formula & symmetry & system & experiment & method & remark & result \\
\hline
TiOs$_3$O$_8$ & Immm & - & - & r²SCAN & - & shear modulus 104 GPa; Young's modulus 276 GPa \\
ordered CdTe$_{0.8}$Se$_{0.2}$ & P3m1 & - & CdTe0.8Se0.2 (alloy, F-43m): band gap = 1.43 eV (photoluminescence) & G0W0 with spin-orbit coupling & - & theoretical band gap 1.10 eV \\
ZnSnSb2 & I-42d & - & density = 5.752 g/cm³ (chalcopyrite, X-ray) & r2SCAN+rVV10 & - & density 5.72 g/cm³; cohesive energy 2.77 eV/atom \\
Nb$_3$Si & Pnma & non-spin-polarized & Nb3Si (Ti3P type, P42/n): density = 7.53 g/cm³ & r²SCAN & - & density 7.48 g/cm³; cohesive energy 6.49 eV/atom; states at Fermi level 0.552 per eV per atom \\
Mg3MnScN4 & P2/c & - & - & r²SCAN & - & volume 11.9 Å³/atom \\
Bi2WO6 & Fmm2 & - & Bi2WO6 (Pca21): density = 9.5 g/cm³ & r2SCAN+rVV10 & - & density 9.46 g/cm³; cohesive energy 5.29 eV/atom \\
Ca$_2$SnS$_4$ & Pbam & - & - & r2SCAN+rVV10, Reuss's bound at 300 K & - & Reuss bulk modulus at 300 K by r2SCAN 59.9 GPa \\
zinc orthosilicate & I$\bar{4}$2d & - & - & PBEsol & - & shear modulus 45 GPa; Young's modulus 122 GPa \\
Na2HgSn & Cmcm & - & - & r²SCAN & - & shear modulus 13 GPa; Young's modulus 32 GPa \\
ZrZn$_5$ & P6/mmm & - & - & r²SCAN & - & net magnetic moment 0.00 μB/atom \\
Sc$_2$Ge$_5$ & R$\bar{3}$m & - & - & r²SCAN & - & formation energy -0.41 eV/atom \\
delafossite silver nickel oxide & R$\bar{3}$m & - & - & r²SCAN & - & density 7.29 g/cm³; energy above competing phases -43 meV/atom; cohesive energy 4.11 eV/atom; states at Fermi level 0.41 per eV per atom \\
Li5Mn3Fe2N5 & Pmn21 & - & - & LDA & - & density 4.69 g/cm³; energy above competing phases 6 meV/atom; states at Fermi level 0.43 per eV per atom \\
α-aluminum(III) oxide & R$\bar{3}$c & - & bulk modulus = 254 GPa, shear modulus = 150 GPa (α, long fibre, about 10 um diameter), Young's modulus = 400 GPa (corundum) & HSE06 & - & bulk modulus in HSE06 258 GPa; shear modulus in HSE06 164 GPa; Young's modulus in HSE06 406 GPa \\
MnSc2O4(OH) & P1 & - & - & r2SCAN+rVV10 & the magnetic order is undecided & net magnetic moment 0.00 μB/atom \\
MnCuSb & F-43m & - & - & r²SCAN & - & net magnetic moment 0.00 μB/atom \\
Ba$_2$ScCrN$_4$ & Pca2$_1$ & - & - & r²SCAN & - & largest atomic moment 0.89 μB; magnetisation 0.09 T; size of the spin polarisation at Fermi level 100 %; lead of parallel spins over the best other order 6 meV per magnetic atom \\
Sr3Tm2Si5 & Cmcm & - & - & r²SCAN & - & volume 26.9 Å³/atom \\
BaHgGe$_2$O$_6$ & C2/c & - & - & r²SCAN & - & theoretical least direct gap 3.11 eV \\
CaMgMnN$_2$ & P3m1 & (0001) facet & - & r²SCAN & may be polar & surface energy 0.92 J/m2 \\
ZnSiSb$_2$ & R3m & - & - & r2SCAN+D4 & - & density 5.11 g/cm³; energy above competing phases 124 meV/atom; states at Fermi level 0.17 per eV per atom \\
Ni2NbSi & I4/mmm & - & - & r²SCAN & - & density 7.58 g/cm³; energy above competing phases 237 meV/atom; cohesive energy 5.50 eV/atom; states at Fermi level 0.59 per eV per atom \\
NaMg2 & Fd-3m & - & - & r²SCAN & - & formation energy 0.09 eV/atom \\
Cr$_2$Mo$_4$O$_9$ & P$\bar{3}$c1 & - & - & r2SCAN+U & - & density 6.24 g/cm³; energy above competing phases 6 meV/atom \\
Lu4O5 & C2/m & - & - & r²SCAN & - & formation energy -3.49 eV/atom \\
Hf$_3$Te$_5$ & P$\bar{3}$ & - & - & r2SCAN+rVV10 & - & formation energy -0.94 eV/atom \\
GaCrGeS$_5$ & P1 & - & - & r2SCAN+rVV10 & - & energy above competing phases 17 meV/atom \\
CoRhBi$_2$ & Pmm2 & double counting: fixed, bands: r2scan, kelvin: 600 & - & r2SCAN+DMFT at 600 K with a fixed double counting & - & magnetic ions' share of the states at the poorer edge of the gap by DMFT, taken as 0 if there is no gap or a wide band sets it 0.00 % \\
Ir$_{10}$B$_3$Sb$_3$ & P$\bar{1}$ & non-spin-polarized & - & r2SCAN+rVV10 & - & density 16.02 g/cm³; cohesive energy 6.55 eV/atom; states at Fermi level 0.472 per eV per atom \\
NiSc$_2$SbO$_6$ & P$\bar{1}$ & - & - & r2SCAN+U+rVV10 & - & largest atomic moment 1.70 μB; magnetisation 0.00 T; lead of parallel spins over the best other order -8 meV per magnetic atom \\
Y$_7$B & Pmma & - & - & r²SCAN & - & formation energy -0.10 eV/atom \\
VSbP & Pmn2$_1$ & - & - & r2SCAN+rVV10 & - & net magnetic moment 0.59 μB/atom \\